We ran MS2 on LiAlSi2O6 (C2/c) and found that its second-order elastic constant C33 is 281 GPa, its second-order elastic constant C44 is 102 GPa and its second-order elastic constant C66 is 81.8 GPa.
When scheelite-type barium tungsten oxide is calculated with r2SCAN0, the calculated band gap is 7.56 eV.
When Er-211 (Er-211) is calculated with r2SCAN0 (remark: in its own antiferromagnetic order; 4f moments left out), the net spin moment is 0.00 μ_B/atom.
In experiments on SbSI (phase not stated), the electronic permittivity is 10 (along c, 295 K). When paraelectric antimony sulphoiodide (r2SCAN+rVV10 optimized structure) is calculated with r2SCAN with spin-orbit coupling, by independent particles and with the shift to HSE06's gap, the optical permittivity ε_opt is 9.68.
In experiments on KMgF3 (Pm-3m), the bulk modulus is 75.6 GPa (perovskite, single crystal, 298 K, adiabatic, ultrasonic pulse). When perovskite potassium trifluoromagnesate is calculated with PBEsol, Reuss's bound at 300 K, on the crystal relaxed again in that, the B_0 is 66 GPa.
As measured, GeO2 (P42/mnm) has a formation enthalpy of -580.2 kJ/mol (crII, 298.15 K). We ran optB88-vdW on rutile germanium(IV) oxide (P42/mnm) and found that its formation energy per atom is -1.80 eV/atom.
In experiments on NaIn(TeO3)2 (Pbca), the volume is 14.96 Å³/atom (298 K, diffraction). When orthorhombic NaIn(TeO3)2 (Pbca) is calculated with B3LYP, the volume per atom is 15.9 Å³/atom.
When K4Ge(P2S6)2 (C2/c) is measured, the volume is 25.91 Å³/atom (293 K, diffraction). We ran B3LYP on K4Ge(P2S6)2 (C2/c) (remark: it relaxed far from the starting structure) and found that its volume per atom is 32.4 Å³/atom.
When orthorhombic Rb2CuVS4 (Fddd) is calculated with RPBE, the calculated band gap is 1.25 eV.
Experiment gives Zn2SiO4 (R-3) a formation enthalpy of -1584 kJ/mol (willemite, 298 K). We ran PBE on rhombohedral zinc orthosilicate (R-3) and found that its formation energy per atom is -2.03 eV/atom.
When triclinic iron(II) pyroborate (P-1) is calculated with rVV10, the spin moment per Fe atom is 3.36 Bohr magnetons.
When SrGe2 (P-3m1) is measured, a = 4.104, c = 5.165 Å (experimental value quoted from Evers et al.). We ran BLYP on SrGe2 (P-3m1) and found that its unit-cell edge length a is 4.250 angstrom and its c is 5.290 angstrom.